According to HSE06, In5Ga2AlN8 (space group P3m1) has a calculated band gap of 1.23 eV.

At the HSE06 level, Fe7Ge (space group Fm-3m) (on the lattice of Ni7Ge) shows a calculated band gap of 0.00 eV.

According to r²SCAN+D3(BJ), C8H7BrO2Ru (space group P-1) (at 6 GPa) has a calculated band gap of 2.65 eV.

When Pb2BO3Br (P321) is measured, the band gap is 3.33 eV (UV absorption edge). According to DD-r²SCANH, Pb2BO3Br (space group P321) has a calculated band gap of 5.04 eV.

Experimentally, unstrained LiAlSe2 (Pna21) has a band gap of 3.6 eV (powder, optical band gap). According to HSE06, LiAlSe2 (space group I-42d) (-2.4% uniaxial strain along [100]) has a calculated band gap of 4.03 eV.

According to HSE06, LaSiNbO6 (space group P-31c) has a calculated band gap of 4.80 eV.

At the HISS level, rhombohedral Sn6AuNi (space group No. 148) shows a calculated band gap of 0.00 eV.

According to PBEsol+DMFT, orthorhombic AlCo3Mn2 (space group No. 65) has a calculated band gap of 0.00 eV.

According to HSEsol, tetragonal Ta4Zr2TiHfGe4 (space group No. 99) has a calculated band gap of 0.00 eV.

At the HSE06 level, orthorhombic Cd2Ni3Pt3 (space group No. 47) shows a calculated band gap of 0.00 eV.

According to HSEsol, monoclinic CI3F3Si (space group No. 12) has a calculated band gap of 3.52 eV.

At the r²SCAN+SOC level, monoclinic Co3Sc6AsP2 (space group No. 5) shows a calculated band gap of 0.00 eV.

At the PBE0 level, monoclinic BiLuO4 (space group No. 14) (+0.5% axial strain in the [001] direction) shows a calculated band gap of 3.12 eV.

According to HSE12s, trigonal Mg2PbCl6 (space group No. 162) has a calculated band gap of 5.25 eV.

According to PBEsol+DMFT, tetragonal Rh3Cr2 (space group No. 139) has a calculated band gap of 0.00 eV.

According to PBEsol+DMFT, tetragonal Cu2LuO4 (space group No. 88) has a calculated band gap of 0.00 eV.

At the HISS+SOC level, Y2OsPt3Si4 (space group P-4m2) (-1.2% biaxial strain in the (001) plane) shows a calculated band gap of 0.00 eV.

At the r²SCAN+SOC level, orthorhombic Zn4RhIrSr2 (space group No. 38) shows a calculated band gap of 0.00 eV.

At the SCAN+rVV10 level, tetragonal AlCuFe (space group No. 129) (collinear uudd ordering) shows a calculated band gap of 0.00 eV.

According to HSE06, rhombohedral SnNS3 (space group No. 148) has a calculated band gap of 0.00 eV.

As measured, Cd2GeO4 (amorphous) has an optical gap of 3.4 eV. According to PBEsol+U, tetragonal Cd2GeO4 (space group No. 122) has a calculated band gap of 1.04 eV.

According to HSE06, rhombohedral GaCrB2O6 (space group No. 148) has a calculated band gap of 5.11 eV.

At the HSE06 level, trigonal SnMo2S3Se3 (space group No. 156) shows a calculated band gap of 0.00 eV.

At the r²SCANh level, orthorhombic TaLiSe3 (space group No. 62) shows a calculated band gap of 0.61 eV.